DFT results

crystal & symmetry & case & theory & remark & result & lab value \\
\hline
ScInN2 & R-3m & at 3 GPa & PET-OMAD-S (machine-learned potential) & - & volume 11.7 Å³ per atom & - \\
cubic BAs & - & +2% biaxial strain in the (110) plane & r2SCAN meta-GGA & - & energy relative to the unstrained structure 12.01 meV/atom; average in-plane normal stress (+ tensile, − compressive) 6.848 GPa & - \\
Ta8Al & I4/mmm & - & r2SCAN meta-GGA & without LO-TO splitting & highest phonon wavenumber at q = 0 (without LO–TO splitting) 310 cm-1 & - \\
orthorhombic TaMoRhPt & Pmmm & - & GGA-PBEsol & - & DOS within ~0.2 eV of E$_F$ 0.528 states/eV per atom; mean Fermi speed 5.935 10⁵ m/s; Hill-averaged shear modulus G$_H$ 148.9 GPa; Hill Young's modulus E$_H$ 380.4 GPa; Poisson's ratio (Voigt–Reuss–Hill average) 0.278; longitudinal acoustic velocity (polycrystalline average) 5.525 km/s & - \\
In4NPSb2 & I-4 & - & DFT-LDA & - & maximum phonon frequency at Γ (simulation cell) 485.7 cm-1 & - \\
SrCu2Te2 & I4/mmm & - & r2SCAN meta-GGA & - & volume 24.5 Å³ per atom & - \\
rhombohedral YAlCO & R$\bar{3}$m & - & GGA-PBEsol & - & volume 13.2 Å³ per atom & - \\
Sb2Al3P5 & I-4m2 & at 3 GPa & GGA-PBEsol & - & unit-cell parameter a 3.775 Å; lattice constant c 31.18 Å; density 3.583 g/cm³; mean nearest-neighbour (NN) spacing 2.418 Å; average Sb-site bond length (4 nearest neighbors) 2.640 Å & - \\
tetragonal InAl$_2$P$_2$As & I$\bar{4}$m2 & - & GFN1-xTB (tight binding) & - & incompressibility 69 GPa & - \\
cubic Ba$_2$TiSnS$_6$ & Fm$\bar{3}$m & - & DFT-LDA & - & DOS within ~0.2 eV of E$_F$ 0.199 states/eV per atom; Hill-averaged shear modulus G$_H$ 36.95 GPa; Hill Young's modulus E$_H$ 95.51 GPa; elastic constant C$_{11}$ 131.1 GPa; elastic constant C$_{12}$ 49.46 GPa; elastic constant C$_{44}$ 34.58 GPa & - \\
orthorhombic ZrMoTe$_4$ & Pmmn & - & rVV10 & - & lowest optical-branch frequency at the BZ center (negative for an imaginary mode) 16.26 cm-1 & - \\
tetragonal Ti$_2$NiAg & P4/mmm & on the lattice of Sc2NiAg & HSE12s & - & total magnetic moment per atom 0.93 μ_B/atom & - \\
rhombohedral ordered Sc$_{0.5}$Ga$_{0.5}$N & R$\bar{3}$m & at 7.5 GPa & PBEsol on HSE06 bands+SOC & doubtful & 300 K electron mobility averaged over x, y and z 306.0 cm²/(V s); electron mobility (⊥ c, 300 K) 299.4 cm²/(V s); c-axis component of the electron mobility tensor at 300 K 319.1 cm²/(V s); orientation-averaged mobility of holes at 300 K 124.7 cm²/(V s); hole mobility within the (001) plane at 300 K 53.97 cm²/(V s); out-of-plane (c-axis) hole mobility at 300 K 266.1 cm²/(V s) & - \\
InSe & C2/m & +0.75% biaxial strain in the (100) plane & r²SCAN+D3(BJ) & doubtful: it relaxed to a cell whose proportions differ from the given one's by over 8% & lowest optical-branch frequency at the BZ center (negative for an imaginary mode) 62.67 cm-1 & - \\
CN & Pnnm & +1% uniaxial strain along [010], other dimensions held & MACE-MPA-0+D3(BJ) (machine-learned potential) & without LO-TO splitting & highest phonon wavenumber at q = 0 (without LO–TO splitting) 1172 cm-1 & unstrained CN (Pbca): highest zone-centre phonon = 2340 cm⁻¹ (20 K, Raman spectroscopy) \\
MgCd2O3 & P-3m1 & +1.5% biaxial strain in the (0001) plane & PET-OMat-S (machine-learned potential) & - & Tr(κ$_L$)/3 at 300 K 3.723 W/m·K; in-plane (⊥ c) lattice thermal conductivity at 300 K 3.747 W/m·K; κ$_{ph}$ ∥ c at 300 K 3.673 W/m·K; isotropic average of the lattice thermal conductivity tensor at 300 K in the absence of isotopic disorder 3.753 W/m·K & - \\
monoclinic ordered Sr$_{0.75}$Ca$_{0.25}$AuP & C2/m & - & r²SCAN+SOC & - & enthalpy of mixing ΔH$_{mix}$ from the P63/mmc end members SrAuP and CaAuP 5.122 meV/atom & - \\
monoclinic Ag$_2$CdGeSe$_3$Te & Cm & - & HSEsol & - & m$_e$* 0.09 m0 & - \\
hexagonal ZnS & P6$_3$mc & at 2.5 GPa & r2SCAN meta-GGA & - & unit-cell parameter a 3.773 Å; lattice constant c 43.15 Å; density 4.259 g/cm³; mean nearest-neighbour (NN) spacing 2.310 Å; d$_{min}$(S–first shell) 2.310 Å; maximum distance from S to its first-shell neighbors 2.314 Å & ZnS (phase not stated) at ambient pressure: density = 4 g/cm³ (pigment) \\
triclinic ScInSnAl & P$\bar{1}$ & - & GGA-PBEsol & - & DOS within ~0.4 eV of E$_F$ 0.458 states/eV per atom & - \\
rhombohedral ordered Hg$_{0.5}$Zn$_{0.5}$S$_{0.5}$Se$_{0.5}$ & R3m & - & r2SCAN meta-GGA & - & heat of formation -0.54 eV/atom & - \\
rhombohedral InAlTe$_3$ & R3c & - & PET-OMAD-S (machine-learned potential) & - & incompressibility 51 GPa & - \\
monoclinic CaGeBr$_4$ & C2/m & - & vdW-DF2 & - & volume 33.7 Å³ per atom & - \\
tetragonal LiCa$_2$AsO & P4/mmm & - & HSE06 hybrid DFT & - & density 3.301 g/cm³; mean nearest-neighbour (NN) spacing 2.374 Å; unit-cell parameter a 4.685 Å; lattice constant c 4.079 Å; average As-site bond length (12 nearest neighbors) 3.175 Å & - \\